Calculated properties

## ScGe2SbSe5 (P3m1), -0.75% biaxial strain in the (0001) plane
rev-vdW-DF2 results
volume: 23.9 Å³ per atom

## strontium tin titanium oxide (Sr₂SnTiO₆) (Fm3̄m, #225), at 5 GPa
DFT (PBEsol) results
remark: doubtful
hole mass (harmonic mean over directions): 1.051 m_e

## scandium indium aluminum nitride (ScInAlN₃) (P3m1, #156)
PET-MAD-S 1.6 (machine-learned potential) results
energy of formation: -1.12 eV per atom

## tungsten titanium oxide (WTiO₄) (Cmmm, #65), +3.6% uniaxial strain along [100]
DFT (PBE) results
longest distance from O to its first shell of neighbours: 2.028 Å
mean transverse strain: -0.644 %

## hafnium zirconium titanium nitride (HfZr₂Ti₂N₅) (R3̄m, #166), -2.4% biaxial strain in the (0001) plane, other dimensions held
DFT (PBEsol) results
mean distance to the nearest neighbour: 2.151 Å
shortest distance from Hf to its first shell of neighbours: 2.187 Å
longest distance from Hf to its first shell of neighbours: 2.187 Å

## Rb₂BaMgP₂O₈ (P3̄m1, #164)
SevenNet-0+D3(BJ) (machine-learned potential) results
elastic constant C44: 25.14 GPa
Poisson's ratio (Hill average): 0.297
longitudinal speed of sound in a polycrystal: 5.241 km/s
transverse speed of sound in a polycrystal: 2.815 km/s
elastic Debye temperature: 387.8 K

## Sr3ZrHfTiO9 (Amm2)
DFT (r2SCAN) results
mean electron mass: 0.80 electron masses

## cubic perovskite PbVO₃
WC results
remark: doubtful
spin polarisation near the Fermi level: 35.27 %
largest spin moment on one atom: 0.520 μB

## V3B4 (Immm), +2% biaxial strain in the (010) plane
DFT (PBEsol) results
density of states within about 0.2 eV of the Fermi level: 0.408 states/eV per atom
energy relative to the unstrained cell: 13.58 meV/atom
mean in-plane stress, positive in tension: 12.73 GPa

## hafnium zirconium oxide (Hf₃ZrO₈) (P4̄m2, #115), +1.5% biaxial strain in the (100) plane
DFT (PBEsol) results
lattice constant c: 10.44 Å
density: 9.439 g/cm³
mean distance to the nearest neighbour: 2.056 Å
shortest distance from Zr to its first shell of neighbours: 2.055 Å
longest distance from Zr to its first shell of neighbours: 2.080 Å
strain normal to the (100) plane: -1.160 %

## potassium silver fluoride (K₂AgF₄) (I4/mmm, #139)
DFT (r2SCAN) results
lattice constant a: 4.258 Å
lattice constant c: 13.45 Å
density: 3.570 g/cm³
mean distance to the nearest neighbour: 2.278 Å
shortest distance from F to its first shell of neighbours: 2.129 Å
longest distance from F to its first shell of neighbours: 2.236 Å

## Eu-Pt-Bi compound EuPt₂Bi₂ (P4/nmm, #129)
PBE+U results
volume: 26.3 Å³ per atom

## molybdenum niobium chromium nitride (MoNbCrN₃) (Imm2, #44)
DFT (PBEsol) results
density of states within about 0.2 eV of the Fermi level: 0.459 states/eV per atom
spin polarisation near the Fermi level: 26.96 %
largest spin moment on one atom: 2.490 μB

## zinc tin oxide (ZnSn₃O₄) (P4mm, #99)
PBE+D3(BJ) results
energy of formation: -1.26 eV per atom

## BSb (P6₃/mmc, #194)
PBE0 results
remark: doubtful: the run may have ended in a false, metastable or unconverged electronic or spin state
calculated band gap: 0.00 eV

## alpha-CuAlCl₄, +1% uniaxial strain along [001], other dimensions held
rSCAN results
calculated band gap: 3.08 eV
experiment: unstrained CuAlCl4 (P-42c): optical gap = 4.39 eV (powder, diffuse reflectance)

## In₂PAs (P4̄m2, #115)
PBE+D3 results
remark: doubtful: it includes the strain energy of another functional's geometry
energy relative to the R3m order: -1.294 meV/atom

## cadmium mercury zinc sulfide (CdHgZn₃S₅) (R3m, #160), -1.6% biaxial strain in the (0001) plane
WC results
calculated smallest direct gap: 0.760 eV

## Pt4S3Se3Te2 (Pm)
DFT (LDA) results
calculated band gap: 0.00 eV

## Ca2SrTi3O9 (Amm2), -4.5% uniaxial strain along [100]
DFT (PBEsol) results
volume: 11.5 Å³ per atom

## magnesium manganese telluride (MgMnTe₂) (P3m1, #156)
DFT (LDA) results
remark: not the ground state
volume: 31.2 Å³ per atom

## Hf₅C₂N₃ (C2/m, #12), -4.5% biaxial strain in the (001) plane, other dimensions held
DFT (PBE) results
remark: doubtful
energy relative to the unstrained cell: 112.4 meV/atom

## In4PAs3 (Pmm2), -2.4% biaxial strain in the (001) plane
DFT (PBEsol) results
lattice constant a: 4.168 Å
lattice constant b: 8.348 Å
lattice constant c: 6.187 Å
density: 5.515 g/cm³
mean distance to the nearest neighbour: 2.577 Å
shortest distance from As to its first shell of neighbours: 2.608 Å

## silver chromium sulfide (AgCrS₂) (R3m, #160), +1.5% uniaxial strain along [1-100]
SevenNet-0 (machine-learned potential) results
energy relative to the unstrained cell: 0.805 meV/atom
uniaxial stress, positive in tension: 0.933 GPa

## HfSnTe₂Se₂ (C2, #5), +1.5% uniaxial strain along [100]
DFT (r2SCAN) results
remark: doubtful
hole mass (harmonic mean over directions): 0.719 m_e

## tantalum platinum telluride (TaPt₂Te₆) (C2/m, #12)
r2SCAN+D3(BJ) results
volume: 26.8 Å³ per atom

## LuNi₂ Laves phase (Fd3̄m, #227), -0.8% uniaxial strain along [001]
PET-OMAD-S (machine-learned potential) results
volume: 14.1 Å³ per atom
experiment: unstrained LuNi2 (Fd-3m): volume = 14.69 Å³/atom (diffraction)

## potassium lithium niobium oxide (KLiNb₂O₆) (C2, #5), +2.4% biaxial strain in the (001) plane
DFT (r2SCAN) results
lattice constant a: 5.392 Å
lattice constant b: 9.854 Å
lattice constant c: 5.459 Å
density: 3.756 g/cm³
mean distance to the nearest neighbour: 2.017 Å
shortest distance from Nb to its first shell of neighbours: 1.922 Å

## Ca-Fe-Ga compound CaFe₂Ga₃ (Cmcm, #63)
DFT (PBE) results
largest spin moment on one atom: 1.760 μB

## cadmium manganese telluride (CdMnTe₂) (Cm, #8)
DFT (PBE) results
remark: doubtful: it includes the strain energy of another functional's geometry
energy of formation: -0.27 eV per atom

## tin tungsten selenide (SnWSe₄) (P2/m, #10)
DFT (LDA) results
density of states within about 0.2 eV of the Fermi level: 0.387 states/eV per atom

## Bi2LuAlO6 (R3)
DFT (PBE) results
hole mass (harmonic mean over directions): 1.535 m_e